First-principles data

ordered Hf0.5Ti0.5N in I41/amd, #141 / PBEsol+DMFT / theoretical bandgap energy 0.0 eV
ordered Ta0.5Nb0.5Bi in Pmm2, #25, (010)-plane biaxial strain: +1% / HSE06 hybrid DFT / theoretical bandgap energy 0.0 eV
B3N2P in I-4m2, #119, at p = 20 GPa / MGGAC / theoretical bandgap energy 1.7 eV
α-GeTe in R3m, +0.5% biaxial strain in the (0001) plane / GLLB-SC / theoretical bandgap energy 0.9 eV [experiment: unstrained GeTe (distorted rock salt, R3m): band gap 0.6 eV]
Ca3Se2Te in P-3m1, #164 / HSE06 hybrid DFT / theoretical bandgap energy 2.4 eV
AlBa2O3Br in P4/nmm, #129 / evGW0@r²SCAN / theoretical bandgap energy 4.9 eV
W2AlC (tungsten aluminum carbide) in P63/mmc, #194, (10-10)-plane biaxial strain: -2.25% / AM05 / theoretical bandgap energy 0.0 eV
Mg2NbN3 (magnesium niobium nitride) in Cmcm, #63 / DFT (PBEsol) / theoretical bandgap energy 1.6 eV
KBa2TaO5 (potassium barium tantalum oxide) in Immm, #71 / DD-RSH-CAM / theoretical bandgap energy 6.2 eV
ScAgW2O8 (scandium silver tungsten oxide) in I-4m2, #119, at p = 7.5 GPa / DD-r²SCANH / theoretical bandgap energy 3.4 eV
Cu2CdTiS4 in I-42m / MN15-L / theoretical bandgap energy 1.1 eV
intermetallic Nb7Ir in I4/mmm, #139 / HSE06 hybrid DFT / theoretical bandgap energy 0.0 eV